PBEsol run on PtZnOSe [R3m, no. 160] finished: density of states within about 0.2 eV of the Fermi level = 0.398 states/eV per atom, mean Fermi velocity = 5.698 10⁵ m/s
PBEsol run on GaVCGe [P3m1, no. 156] finished: lattice constant c = 13.87 Å, density = 5.486 g/cm³, mean distance to the nearest neighbour = 2.108 Å, shortest distance from C to its first shell of neighbours = 1.756 Å
PBEsol run on Fe7Sn4 [P-6m2, no. 187] finished: density of states within about 0.4 eV of the Fermi level = 0.924 states/eV per atom, spin polarisation near the Fermi level = -50.15 %, largest spin moment on one atom = 2.511 μB
revPBE run on CrN [I4/mmm, no. 139], uniaxial strain ε = -2.4% along [110] finished: magnetic moment = 0.00 μB per atom
PET-OMat-S (machine-learned potential) run on La2MnAlO6 [P4/mmm, no. 123] finished: bulk modulus = 164 GPa
PET-OMat-S (machine-learned potential) run on Fe3NiB2 [Cmcm, no. 63], +2% (001) biaxial strain finished: volume = 9.2 Å³ per atom
MACE-MPA-0 (machine-learned potential) run on Pd3Au3Sn2 [R-3m, no. 166] finished: formation energy = -0.27 eV per atom
r²SCAN run on YNi2B2C [I4/mmm, no. 139] finished: density of states within about 0.2 eV of the Fermi level = 0.463 states/eV per atom
PBEsol run on Co2Ni2SiGe3 [Pm], -2% uniaxial strain along [010] finished: density of states within about 0.2 eV of the Fermi level = 0.392 states/eV per atom, energy relative to the unstrained cell = 0.746 meV/atom, uniaxial stress, positive in tension = -1.052 GPa
vdW-DF-C09 run on TiMo2NbS8 [P3m1], +2% biaxial strain in the (0001) plane finished: density of states within about 0.4 eV of the Fermi level = 0.303 states/eV per atom
PET-OMAD-S (machine-learned potential) run on ordered In0.5Ga0.5N [P3m1, no. 156], -1.5% (11-20) biaxial strain finished: energy relative to the unstrained cell = 5.268 meV/atom, mean in-plane stress, positive in tension = -4.163 GPa
rSCAN run on ordered Si0.5Ge0.5 [I-4m2, no. 119], at the lattice parameters of SiSn finished: density of states within about 0.2 eV of the Fermi level = 0.427 states/eV per atom
PBE run on defect chalcopyrite ZnIn2Se4 finished: calculated band gap = 0.97 eV; vs measured: band gap = 1.82 eV
PBE run on MgCuF4 [Cmmm] finished: density of states within about 0.2 eV of the Fermi level = 0.554 states/eV per atom, spin polarisation near the Fermi level = -100 %, largest spin moment on one atom = 0.747 μB
PBE run on Mn2SeSO8 [Amm2, no. 38], antiferromagnetic order between adjacent (100) planes finished: volume = 13.1 Å³ per atom
PBE run on HfZr6TiN8 [P2/m, no. 10] finished: density of states within about 0.4 eV of the Fermi level = 0.333 states/eV per atom
HSE03 run on Li2O [Pn-3m, no. 224] finished: calculated band gap = 4.12 eV; vs measured: Li2O (Fm-3m): band gap = 8.0 eV
PBE run on GeSiCSn [P3m1, no. 156] finished: formation energy = 0.15 eV per atom
SevenNet-l3i5 (machine-learned potential) run on fluorite-type CoSi2 [Fm-3m, no. 225], -2% (001) biaxial strain (remark: without LO-TO splitting) finished: highest zone-center phonon = 321 cm⁻¹
HSEsol run on w-BN, +1% (0001) biaxial strain finished: calculated smallest direct gap = 9.670 eV; vs measured: BN (hexagonal (layered), P63/mmc): smallest direct gap = 6.42 eV (film, 300 K, photocurrent excitation spectroscopy)
vdW-DF-C09 run on ordered Ga0.5Al0.5P [R3m, no. 160] (remark: doubtful: it includes the strain energy of another functional's geometry) finished: formation energy = -0.48 eV per atom
revPBE run on fluorite-type NiSi2 finished: lowest optical phonon at the zone centre (negative if imaginary) = 303.5 cm⁻¹
PBEsol run on Pb5Se4Te [C2/m], at 0.5 GPa finished: volume = 29.1 Å³ per atom
MACE-MPA-0 (machine-learned potential) run on TaNbCN [Cm, no. 8] finished: bulk modulus = 323 GPa